Q: What does DFT-PBEsol give for Ba2 O6 Sn1 Ti1 in P4/mmm (+1.6% biaxial strain in the (100) plane)?
A: The lattice constant c is 8.227 Å, the density is 6.517 g/cm³, the mean distance to the nearest neighbour is 2.175 Å, the shortest distance from Sn to its first shell of neighbours is 2.013 Å, the longest distance from Sn to its first shell of neighbours is 2.140 Å and the strain normal to the (100) plane is -1.013 %.

Experiment gives Li1 Pt1 (P-6m2) a volume of 13.62 Å³/atom (diffraction).
Q: What does SevenNet-l3i5 (machine-learned potential) give for Li1 Pt1 in Pm-3m?
A: The volume is 12.7 Å³ per atom.

Q: What does DFT-PBEsol give for elpasolite dipotassium sodium hexafluoroaluminate (-2% biaxial strain in the (111) plane)?
A: The computed smallest direct gap is 7.178 eV.

Task: estimate the DFT (LDA) result for In1 N8 Sc1 Y6 in C2/m (+1.2% uniaxial strain along [001]).
Answer: computed smallest direct gap 0.614 eV

Q: What does DFT-PBEsol give for As2 Ba1 Pd2 in I4/mmm (started as C2/m) (remark: doubtful)?
A: The density of states within about 0.2 eV of the Fermi level is 0.468 states/eV per atom and the energy relative to the P4/mmm structure is -27.81 meV/atom.

In experiments on ZrMo2 (Fd-3m), the volume is 18.36 Å³/atom (diffraction).
Q: What does DFT (r2SCAN) give for C15 ZrMo₂?
A: The volume is 18.3 Å³ per atom.

Task: estimate the DFT (r2SCAN) result for LiBiGe2O6 in P4/mmm.
Answer: electron effective mass 0.24 electron masses

Task: estimate the DFT (r2SCAN) result for scandium aluminate (ScAlO₃) in R3c.
Answer: hole mass (harmonic mean over directions) 1.115 m_e

Task: estimate the DFT-PBE result for Cu1 K2 Sb1 in Cmcm.
Answer: lowest optical phonon at the zone centre (negative if imaginary) 24.13 cm⁻¹

Task: estimate the DFT-PBEsol result for Al3 As2 Sb1 in Cm (+3% biaxial strain in the (001) plane).
Answer: hole mass (harmonic mean over directions) 0.187 m_e, energy relative to the unstrained cell 14.88 meV/atom and mean in-plane stress, positive in tension 3.129 GPa

Task: estimate the PET-OMat-S (machine-learned potential) result for O8 Sc1 Ta2 Y1 in P2 (+1.5% biaxial strain in the (010) plane).
Answer: energy relative to the unstrained cell 5.253 meV/atom and mean in-plane stress, positive in tension 4.435 GPa

Task: estimate the PBE+D3(BJ) result for Mo2 Se8 Ti1 W1 in Pm.
Answer: density 7.176 g/cm³, mean distance to the nearest neighbour 2.538 Å, lattice constant a 5.865 Å, lattice constant b 3.318 Å, lattice constant c 12.67 Å and β of the conventional cell 97.93 °

Task: estimate the DFT-PBE result for a 2D form of Mo1 S2 Se1 Te1 W1 (-0.8% uniaxial strain along a shortest lattice vector).
Answer: computed smallest direct gap 1.698 eV

Task: estimate the PBE+D3(BJ) result for Ag2 S4 W1 Zr1 in P3m1 (at 1 GPa).
Answer: lattice constant a 3.283 Å, lattice constant c 15.39 Å, density 7.157 g/cm³, mean distance to the nearest neighbour 2.457 Å, shortest distance from W to its first shell of neighbours 2.424 Å and longest distance from W to its first shell of neighbours 2.464 Å

Q: What does DFT-PBEsol give for ScPb2NbO6 in Amm2?
A: The lattice constant a is 8.033 Å, the lattice constant b is 5.794 Å, the lattice constant c is 5.894 Å, the density is 7.848 g/cm³, the mean distance to the nearest neighbour is 2.031 Å and the longest distance from Pb to its first shell of neighbours is 2.450 Å.

As measured, NbO2 (I41/a) at ambient pressure has a band gap of 0.88 eV.
Q: What does DFT-PBEsol give for rutile NbO2 in P42/mnm (at 2 GPa)?
A: The computed band gap is 0.00 eV.

Q: What does PBEsol+D3(BJ) give for Cu1 O2 Sn1 in Pm?
A: The mean Fermi velocity is 4.228 10⁵ m/s.

Task: estimate the DFT-PBEsol result for Al4 As3 Sb1 in P-43m.
Answer: hole mass (harmonic mean over directions) 0.199 m_e, shear modulus (Hill average) 36.11 GPa, Young's modulus (Hill average) 91.79 GPa, elastic constant C11 99.82 GPa and elastic constant C12 50.26 GPa

Experimentally, ZnO (P63mc) has a bulk modulus of 143 GPa.
Q: What does r2SCAN+rVV10 give for body-centered tetragonal zinc oxide?
A: The bulk modulus is 140 GPa.

Task: estimate the RPBE result for Sc3AlN4 in Pm-3m (remark: without LO-TO splitting).
Answer: highest zone-center phonon 539 cm⁻¹

Task: estimate the PET-OMAD-S+D3(BJ) (machine-learned potential) result for lead zirconate (PbZrO₃) in Amm2 (+2.25% shear strain between [001] and [010]).
Answer: energy relative to the unstrained cell 0.874 meV/atom and shear stress 0.829 GPa

Q: What does PET-OMat-S+D3(BJ) (machine-learned potential) give for a sheet of Bi2Te3 (+2% biaxial strain in its plane)?
A: The lowest optical phonon at the zone centre (negative if imaginary) is 37.04 cm⁻¹.

Q: What does AM05 give for Cd1 O2 Zn1 in R3m?
A: The volume is 14.0 Å³ per atom.

Q: What does PET-MAD-S 1.6 (machine-learned potential) give for N6 Nb1 Ta5 in Cm?
A: The lowest optical phonon at the zone centre (negative if imaginary) is 147.6 cm⁻¹.

Q: What does DFT-PBE give for hexagonal CoNiP?
A: The volume is 10.8 Å³ per atom.

Task: estimate the DFT (LDA) result for a sheet of In2TeSe (remark: doubtful).
Answer: electron affinity 4.59 eV

Task: estimate the PW91 result for Cd2 Te3 Zn1 in Imm2.
Answer: computed smallest direct gap 0.828 eV

Task: estimate the DFT (LDA) result for Mg1 O5 Ti1 Zr1 in Amm2 (+1.5% shear strain between [100] and [010]) (remark: doubtful).
Answer: electron effective mass 2.84 electron masses

Task: estimate the PBE0@PBE result for O3 Si1 Sn1 in Pm-3m.
Answer: computed band gap 2.62 eV

Task: estimate the DFT-PBEsol result for Si3C2Ge in Cm.
Answer: lattice constant a 14.54 Å, lattice constant b 3.134 Å, lattice constant c 7.006 Å, density 3.860 g/cm³, mean distance to the nearest neighbour 1.977 Å and β of the conventional cell 102.8 °

Q: What does DFT (r2SCAN) give for bismuth (Bi) in P6₃/mmc?
A: The density of states within about 0.4 eV of the Fermi level is 0.609 states/eV per atom and the energy relative to the R-3m structure is 252.3 meV/atom.

Task: estimate the DFT-PBE result for N4 Nb1 Ta2 Ti1 in P2/m.
Answer: volume 10.5 Å³ per atom